{"formula": "ZrAu4", "sg": "I4/m", "case": "on the lattice of TiAu4", "xc": "GGA-PBEsol", "remark": "without LO-TO splitting", "ω_max(Γ) [cm^-1]": 202}
{"formula": "NiAs-type PtSn", "sg": "P63/mmc", "xc": "SG4", "remark": "without LO-TO splitting", "ω_max(Γ) [cm^-1]": 194}
{"formula": "Sr₂CN₂Cl₂", "sg": "C2/m", "xc": "r²SCAN", "remark": "without LO-TO splitting", "ω_max(Γ) [cm^-1]": 2070}
{"formula": "Ca5Se4Te", "sg": "I4/m", "case": "-2% biaxial strain in the (001) plane", "xc": "r²SCAN", "remark": "without LO-TO splitting", "ω_max(Γ) [cm^-1]": 231}
{"formula": "In₂ZnY", "sg": "P4/mmm", "xc": "PET-OMat-S (machine-learned potential)", "remark": "without LO-TO splitting", "ω_max(Γ) [cm^-1]": 179}
{"formula": "Sb4Se4BrCl3", "sg": "P3m1", "case": "-3.6% uniaxial strain along [1-100], other dimensions held", "xc": "rVV10", "remark": "without LO-TO splitting", "ω_max(Γ) [cm^-1]": 216}
{"formula": "Bi₄GaIn₃", "sg": "P4̄m2", "xc": "r²SCAN", "remark": "without LO-TO splitting", "ω_max(Γ) [cm^-1]": 177}
{"formula": "Zn₂PdY₃", "sg": "P4/mmm", "xc": "PET-OMat-S (machine-learned potential)", "remark": "without LO-TO splitting", "ω_max(Γ) [cm^-1]": 163}
{"formula": "FeNi2S4", "sg": "C2/m", "case": "on the lattice of FeNi2Se4", "xc": "GGA-PBEsol", "remark": "doubtful: it relaxed to a cell whose proportions differ from the given one's by over 8%; without LO-TO splitting", "ω_max(Γ) [cm^-1]": 301}
{"formula": "YZrCu2Ga2", "sg": "P-6m2", "xc": "HSE", "remark": "without LO-TO splitting", "ω_max(Γ) [cm^-1]": 231}
{"formula": "FeCo2AlC", "sg": "P4/mmm", "case": "+2% biaxial strain in the (100) plane", "xc": "GGA-PBEsol", "remark": "without LO-TO splitting", "ω_max(Γ) [cm^-1]": 740}
{"formula": "In2CH2", "sg": "P-3m1", "xc": "r²SCAN", "remark": "without LO-TO splitting", "ω_max(Γ) [cm^-1]": 1802}
{"formula": "In₂Zr₂N", "sg": "R3̄m", "xc": "GGA-PBEsol", "remark": "without LO-TO splitting", "ω_max(Γ) [cm^-1]": 530}
{"formula": "infinite-layer CuCaO₂", "expt.": "CuCaO2 (infinite-layer, P4/mmm): highest zone-centre phonon = 573 cm⁻¹ (film, 300 K, infrared reflectivity)", "xc": "r²SCAN", "remark": "without LO-TO splitting", "ω_max(Γ) [cm^-1]": 600}
{"formula": "Al₄AgMg", "sg": "C2/m", "case": "+1.6% biaxial strain in the (001) plane", "xc": "HSE", "remark": "without LO-TO splitting", "ω_max(Γ) [cm^-1]": 316}
{"formula": "Cd₃MgTe₄", "sg": "I4̄2m", "xc": "GGA-PBEsol", "remark": "without LO-TO splitting", "ω_max(Γ) [cm^-1]": 245}
{"formula": "Cu₂BaGeS₄", "sg": "P3₁21", "xc": "r2SCAN+D3(BJ)-ATM", "remark": "without LO-TO splitting", "ω_max(Γ) [cm^-1]": 395}
{"formula": "TiAgB", "sg": "Cmcm", "case": "-2.4% biaxial strain in the (100) plane", "xc": "MACE-MPA-0 (machine-learned potential)", "remark": "without LO-TO splitting", "ω_max(Γ) [cm^-1]": 811}
{"formula": "Cu₂PtTi", "sg": "P4/mmm", "xc": "SevenNet-l3i5 (machine-learned potential)", "remark": "without LO-TO splitting", "ω_max(Γ) [cm^-1]": 160}
{"formula": "GaAl2NAs2", "sg": "Imm2", "xc": "PET-OMAD-S (machine-learned potential)", "remark": "without LO-TO splitting", "ω_max(Γ) [cm^-1]": 687}
{"formula": "Co₃Si", "sg": "P6₃/mmc", "case": "+1% biaxial strain in the (10-10) plane", "xc": "r²SCAN", "remark": "without LO-TO splitting", "ω_max(Γ) [cm^-1]": 358}
{"formula": "In₂GaZnAu₄Sr₂", "sg": "C222", "xc": "MACE-MPA-0 (machine-learned potential)", "remark": "without LO-TO splitting", "ω_max(Γ) [cm^-1]": 151}
{"formula": "Ag₂Ni₃Ba", "sg": "P6/mmm", "xc": "HSE", "remark": "doubtful: a missing or small moment may come from starting with too little spin, or none; without LO-TO splitting", "ω_max(Γ) [cm^-1]": 230}
{"formula": "Ga₃AlN₄", "sg": "I4̄2m", "xc": "r2SCAN+D3(BJ)", "remark": "without LO-TO splitting", "ω_max(Γ) [cm^-1]": 722}